Calculated properties

Compound & Space group & Case & Theory & Remark & Result & experiment \\
\hline
HfPt & Pmma & - & HSE06 hybrid DFT & - & DOS within ~0.2 eV of EF 0.417 states/eV per atom; mean magnitude of the group velocity on the Fermi surface 5.956 10⁵ m/s & - \\
L12 TiPd3 & Pm-3m & -3.6% uniaxial strain along [111] & WC+SOC & - & DOS within ~0.2 eV of EF 0.592 states/eV per atom; mean magnitude of the group velocity on the Fermi surface 2.073 10⁵ m/s & - \\
ScMnNS & P4/mmm & - & DFT-LDA & - & DOS within ~0.2 eV of EF 0.482 states/eV per atom; mean magnitude of the group velocity on the Fermi surface 5.072 10⁵ m/s; spin polarization around the Fermi energy -38.65 %; maximum local spin moment 2.934 Bohr magnetons & - \\
Ni3Co & P63/mmc & +2.4% biaxial strain in the (0001) plane & HISS & doubtful: the run may have ended in a false, metastable or unconverged electronic or spin state & DOS within ~0.2 eV of EF 0.296 states/eV per atom; spin polarization around the Fermi energy -31.37 %; maximum local spin moment 2.031 Bohr magnetons & unstrained Ni3Co (alloy, Fm-3m): ordered moment 1.9 μB (for Co, neutron diffuse scattering) \\
UAu2Si2 & P4/nmm & - & r2SCAN meta-GGA & not the ground state & DOS within ~0.2 eV of EF 0.817 states/eV per atom; spin polarization around the Fermi energy 66.41 %; maximum local spin moment 2.559 Bohr magnetons & UAu2Si2 (I4/mmm): ordered moment 0.9 μB (for U, give or take 0.1, in an up-up-down pattern of equal moments, at 2 K, by neutron diffraction and magnetisation, on a single crystal) \\
Sc2Cd & I4/mmm & - & AM05 & - & DOS within ~0.2 eV of EF 1.571 states/eV per atom; mean magnitude of the group velocity on the Fermi surface 2.389 10⁵ m/s & - \\
TaV2C2 & Immm & - & r2SCAN meta-GGA & - & DOS within ~0.2 eV of EF 0.455 states/eV per atom & - \\
TaNi3AlGa & P4mm & - & DFT (PBEsol) & - & DOS within ~0.2 eV of EF 0.691 states/eV per atom & - \\
gamma-MoC & P-6m2 & +1% uniaxial strain along [1-100] & HSE06 hybrid DFT & - & DOS within ~0.2 eV of EF 0.158 states/eV per atom; mean magnitude of the group velocity on the Fermi surface 6.252 10⁵ m/s & - \\
AuCu3-type LaSn3 & - & - & PBEsol+SOC & - & DOS within ~0.2 eV of EF 0.654 states/eV per atom & - \\
ZrTe3 & Cmcm & at 4.5 GPa & revTPSS & - & DOS within ~0.2 eV of EF 0.284 states/eV per atom & - \\
AgPtCuAl5 & P4mm & - & TM & - & DOS within ~0.2 eV of EF 0.299 states/eV per atom & - \\
Co2NiAl & Fm-3m & -0.8% uniaxial strain along [111] & DFT (PBEsol) & - & DOS within ~0.2 eV of EF 0.990 states/eV per atom; mean magnitude of the group velocity on the Fermi surface 2.115 10⁵ m/s; spin polarization around the Fermi energy -53.14 %; maximum local spin moment 0.966 Bohr magnetons; MAE per atom (> 0 for easy axis) -0.002 meV atom⁻¹; magnetocrystalline anisotropy energy per unit volume (positive values favor an easy axis) -0.036 MJ/m³ & - \\
Au7Co & Fm-3m & on the lattice of Ir7Co & PBEsol+SOC & - & DOS within ~0.2 eV of EF 0.704 states/eV per atom; maximum local spin moment 1.156 Bohr magnetons; largest single-atom μ_orb (magnitude) 0.031 Bohr magnetons & - \\
TiB & I41/amd & - & r2SCAN meta-GGA & - & DOS within ~0.2 eV of EF 0.475 states/eV per atom; Hill-averaged shear modulus GH 202.0 GPa; isotropic Young's modulus in the Voigt–Reuss–Hill (VRH) scheme 462.3 GPa; C11 475.2 GPa; C12 90.63 GPa; C13 91.82 GPa & TiB (Pnma): Young's modulus 371 GPa \\
AgCu2Al4 & R-3m & at 2 GPa & DFT (PBEsol) & - & DOS within ~0.2 eV of EF 0.285 states/eV per atom & - \\